PET-OMat-S+D3(BJ) (machine-learned potential) gives tetragonal Zn<sub>3</sub>P<sub>2</sub> (-1.2% uniaxial strain along [001]) a volume of 17.9 Å³ per atom. In experiments on unstrained Zn3P2 (P42/nmc), the volume is 18.59 Å³/atom (diffraction).
PET-OMat-S (machine-learned potential) predicts that Y4SeO2 (R-3m) (+1% biaxial strain in the (11-20) plane) has a volume of 20.0 Å³ per atom.
PET-OMAD-S (machine-learned potential) gives Cu2ZnGeS4 (P-42m) a volume of 18.2 Å³ per atom.
DFT-r2SCAN predicts that SrPdSb (No. 194) has a volume of 27.4 Å³ per atom.